r2SCAN+D3(BJ) run on B1 Br1 H5 N1 (Cmc21, no. 36), on the lattice of BNH5Cl finished: threshold energy for strong absorption (10 per micrometer) = 6.489 eV, R(589 nm) = 7.884 %, real refractive index (589 nm) = 1.781, imaginary refractive index (589 nm) = 0.000, real refractive index (193 nm) = 2.325, imaginary refractive index (193 nm) = 0.116
HSE06 run on Al4 Ce1 Ga2 Ir1 (P4/mmm, no. 123), at 6 GPa finished: average DOS within approximately ±0.2 eV of the Fermi level = 0.269 states/eV per atom
LDA run on Al1 Pd7 (Fm-3m, no. 225) finished: mean atomic volume = 14.1 Å^3/atom
HSE06@PBE run on Ga3Al5As8 (Cm), +1.5% uniaxial strain along [001] finished: calculated minimum direct band gap = 1.708 eV
GW (G₀W₀@HSE06) run on ZnTe (P6422), -1% biaxial strain in the (10-10) plane finished: calculated minimum direct band gap = 1.520 eV [experiment: unstrained ZnTe (F-43m): band gap = 2.26 eV]
LDA run on C5H3Cl2HgI2As (C2/c, no. 15) finished: heat of formation = -0.08 eV per atom
r2SCANh run on Mo3 Se4 Te2 (P3m1, no. 156), at 2 GPa finished: calculated E_gap = 1.03 eV
PET-OMat-S (machine-learned potential) run on Nb3 Pd2 Ti3 (R32, no. 155) finished: mean atomic volume = 16.8 Å^3/atom
PBEsol run on Cu5 Mg1 S5 Se1 (P3m1, no. 156), -1.5% biaxial strain in the (0001) plane finished: mean atomic volume = 17.9 Å^3/atom
HSE06 run on Mg2Ir4InGe3 (P-4m2) (remark: doubtful) finished: average DOS within approximately ±0.2 eV of the Fermi level = 0.232 states/eV per atom
HSE06 run on Be1 Cd1 Mg1 S4 Zn1 (I-4, no. 82) finished: calculated minimum direct band gap = 3.643 eV
r2SCAN0 run on arsenic monosulfide (AsS) (C2/c, no. 15), at 1.5 GPa finished: calculated E_gap = 2.66 eV [experiment: AsS (P21/c) at ambient pressure: band gap = 2.4 eV (single crystal, photoconductivity threshold)]